- β-molybdenum monoboride (space group Cmcm), +0.8% uniaxial strain along [010]: MVS (remark: doubtful: the k-mesh, or the interpolation on it, may be too coarse) density of states within about 0.2 eV of the Fermi level 0.454 states/eV per atom, mean Fermi velocity 5.813 10⁵ m/s
- CaNiSn (space group P4/nmm): HSE06 density of states within about 0.2 eV of the Fermi level 0.508 states/eV per atom
- L12 CoPt3, +2% biaxial strain in the (110) plane, other dimensions held: PBEsol density of states within about 0.2 eV of the Fermi level 1.436 states/eV per atom, mean Fermi velocity 3.109 10⁵ m/s, spin polarisation near the Fermi level -44.59 %, largest spin moment on one atom 2.098 μB, mean in-plane stress, positive in tension 10.96 GPa [measured: unstrained CoPt3 (Pm-3m): ordered moment 1.64 μB (for Co, polarized neutron diffraction)]
- Ga2Sb2Se3Te3 (space group P2/m): LDA density of states within about 0.2 eV of the Fermi level 0.368 states/eV per atom
- NiCu2In3 (space group P3m1): PBEsol density of states within about 0.2 eV of the Fermi level 0.358 states/eV per atom
- WMn2AlB4 (space group Pmmm), on the lattice of CrMn2AlB4: PBEsol density of states within about 0.2 eV of the Fermi level 0.546 states/eV per atom, spin polarisation near the Fermi level 45.45 %, shear modulus (Hill average) 188.9 GPa, Young's modulus (Hill average) 480.1 GPa, largest spin moment on one atom 0.694 μB, Poisson's ratio (Hill average) 0.270
- In2CuGeO5 (space group P3m1), on the lattice of Sc2CuGeO5: BEEF-vdW (remark: doubtful: the cells may be in different spin or electronic states, so their differences needn't come from the stated change) density of states within about 0.2 eV of the Fermi level 0.403 states/eV per atom
- CaFeSb2 (space group P4/nmm): optB86b-vdW+SOC density of states within about 0.2 eV of the Fermi level 0.711 states/eV per atom, largest spin moment on one atom 1.594 μB, largest orbital moment on one atom, in size 0.091 μB
- Mn2C (space group Pnnm): WC density of states within about 0.2 eV of the Fermi level 1.242 states/eV per atom, spin polarisation near the Fermi level 40.39 %, largest spin moment on one atom 1.414 μB, magnetocrystalline anisotropy (positive for an easy axis) -0.094 meV/atom, magnetocrystalline anisotropy per volume (positive for an easy axis) -1.609 MJ/m³, orbital moment of the most magnetic element 0.015 μB
- Ni3AgSb2Bi (space group Cm), +1.5% uniaxial strain along [001], other dimensions held: LDA density of states within about 0.2 eV of the Fermi level 0.463 states/eV per atom
- BaAl4 (space group I4/mmm), +1.5% biaxial strain in the (001) plane: PBEsol density of states within about 0.2 eV of the Fermi level 0.302 states/eV per atom, energy relative to the unstrained cell 3.046 meV/atom, mean in-plane stress, positive in tension 1.364 GPa
- In4BiSe3 (space group I4/mmm), on the lattice of In4BiTe3: r2SCAN density of states within about 0.2 eV of the Fermi level 0.426 states/eV per atom
- NbIrCoAl (space group P42/mmc): SCAN density of states within about 0.2 eV of the Fermi level 0.277 states/eV per atom, spin polarisation near the Fermi level 58.24 %, largest spin moment on one atom 1.699 μB
- Ti2MnCoSb2 (space group R3m): PBEsol density of states within about 0.2 eV of the Fermi level 0.857 states/eV per atom, spin polarisation near the Fermi level -73.59 %, largest spin moment on one atom 1.731 μB
- Y2Co2CSn2 (space group C2/m): r2SCAN (remark: doubtful: this method may have relaxed the cell to another structure than the given one) density of states within about 0.2 eV of the Fermi level 0.510 states/eV per atom
- Ta2MoOs (space group Fm-3m), +1.5% biaxial strain in the (111) plane: AM05 density of states within about 0.2 eV of the Fermi level 0.271 states/eV per atom, mean Fermi velocity 4.716 10⁵ m/s